Simulation summary

With GFN1-xTB (tight binding), we obtain for Sn6PbSi3 (R3m, no. 160) a V/N of 30.9 Å3/atom. With DFT (PBEsol), we obtain for KTl2AlF6 (Fm-3m, no. 225) a V/N of 16.1 Å3/atom. Calculations on Y2CuZnAs2O2 (P-4m2, no. 115) (+2.4% biaxial strain in the (110) plane) with r2SCAN+D3(BJ) yield a V/N of 17.0 Å3/atom. With HISS, we obtain for Rb2CsKAg4S4 (C2/m, no. 12) (+2% biaxial strain in the (100) plane) a V/N of 28.1 Å3/atom. With r2SCAN meta-GGA, we obtain for BaScSi (P4/nmm) a V/N of 29.2 Å3/atom. Calculations on TiSn3SSe7 (P3m1) with rVV10 yield a V/N of 25.6 Å3/atom. With MACE-MPA-0 (machine-learned potential), we obtain for CaOsRuO6 (P312, no. 149) a V/N of 13.3 Å3/atom. Calculations on TiSi2C3 (P3m1) (-2% uniaxial strain along [0001]) with r2SCAN meta-GGA yield a V/N of 11.1 Å3/atom. Calculations on Mg2HgZn2Se5 (I-4m2) (at 0.5 GPa) with LDA+U yield a V/N of 24.0 Å3/atom. With DFT (PBEsol), we obtain for WNb2Mo5 (I4/mmm) a V/N of 15.8 Å3/atom. With HISS, we obtain for PtGaGe (F-43m, no. 216) a V/N of 17.4 Å3/atom. With PBEsol+U, we obtain for Gd3AlC (Pm-3m) (-2.4% biaxial strain in the (001) plane) a V/N of 22.7 Å3/atom. Calculations on WSiGe (P3_212, no. 153) with HSE06 hybrid DFT yield a V/N of 14.1 Å3/atom. Calculations on ordered W0.5Mo0.5Te2 (P-6m2, no. 187) with rev-vdW-DF2 yield a V/N of 26.6 Å3/atom. With DFT (PBEsol), we obtain for Mg2PdAg (Fm-3m, no. 225) a V/N of 16.6 Å3/atom. Calculations on RuCu3Al2 (Cmmm, no. 65) with r2SCAN meta-GGA yield a V/N of 12.8 Å3/atom. With r2SCAN meta-GGA, we obtain for calcite calcium carbonate (at 16 GPa) a V/N of 10.6 Å3/atom. Experimentally, CaCO3 (R-3c) at ambient pressure has a volume of 12.22 Å³/atom (diffraction). Calculations on Nb6Mo4CoRu (I4/mmm, no. 139) with HISS yield a V/N of 16.1 Å3/atom. Calculations on Ti2SnO6 (Ima2) with MACE-MPA-0 (machine-learned potential) yield a V/N of 19.7 Å3/atom. Calculations on C14 zirconium dialuminide (P6_3/mmc, no. 194) with r2SCAN meta-GGA yield a V/N of 17.6 Å3/atom. With PET-OMat-S (machine-learned potential), we obtain for Ag10PtAu (Fmmm, no. 69) a V/N of 17.5 Å3/atom. Calculations on CsCl-type ruthenium monoaluminide with rev-vdW-DF2 yield a V/N of 13.4 Å3/atom. Experiment gives it a volume of 13.39 Å³/atom (diffraction). Calculations on BaSrAg4Ge2Si2 (Amm2, no. 38) (+4.5% biaxial strain in the (001) plane) with r2SCAN meta-GGA yield a V/N of 22.7 Å3/atom. With r2SCAN+SOC, we obtain for Au6LiAg (Cmmm) a V/N of 16.8 Å3/atom. With rigid-ion Morse (force field), we obtain for Mg2Zn2SnGeO8 (C2/m, no. 12) a V/N of 10.9 Å3/atom. With r2SCAN meta-GGA, we obtain for KYSeS (C2/m, no. 12) a V/N of 27.8 Å3/atom. With HSE06 hybrid DFT, we obtain for BaMgAg2In (I-4m2, no. 119) a V/N of 27.2 Å3/atom. With PET-OMat-S (machine-learned potential), we obtain for ScZrRuPt (I-4m2, no. 119) a V/N of 17.7 Å3/atom. With HSE06+D3, we obtain for MgGeO3 (P21/m) a V/N of 12.1 Å3/atom. In experiments on MgGeO3 (C2/c), the volume is 10.88 Å³/atom (293 K, diffraction). Calculations on Ta3Nb4 (I4/mmm) (+0.75% biaxial strain in the (110) plane) with PET-OMat-S (machine-learned potential) yield a V/N of 18.3 Å3/atom. With r2SCAN meta-GGA, we obtain for SrCdNBr (R-3m, no. 166) a V/N of 21.1 Å3/atom. Calculations on ordered MnAs1.5P2.5 (P1, no. 1) with HSE06 hybrid DFT yield a V/N of 15.5 Å3/atom.